First-principles data

According to PBEsol, LiSbTe2 (R-3m) (remark: without LO-TO splitting) has a highest phonon wavenumber at q = 0 (without LO–TO splitting) of 225 cm^-1.

At the MEAM (force field) level, AlN (Fm-3m) (-1.6% biaxial strain in the (111) plane) (remark: without LO-TO splitting) shows a highest phonon wavenumber at q = 0 (without LO–TO splitting) of 499 cm^-1. Experiment gives AlN (F-43m) a highest zone-centre phonon of 646 cm⁻¹ (film, infrared spectroscopic ellipsometry).